Simulation summary

According to r2SCAN+rVV10, monoclinic TaSnO3F (#7) has a cell volume per atom of 15.6 A^3/atom.
According to r2SCAN+rVV10, K3Na2Hg3 (P63/mcm) has a cell volume per atom of 34.3 A^3/atom.
According to r²SCAN, orthorhombic LaCaSi2H2 (#38) has a cell volume per atom of 17.4 A^3/atom.
At the r²SCAN level, MgBe2N2 (P-3m1) shows a cell volume per atom of 7.6 A^3/atom. Measurements on MgBe2N2 (P-3m1) find a volume of 7.70 Å³/atom (diffraction).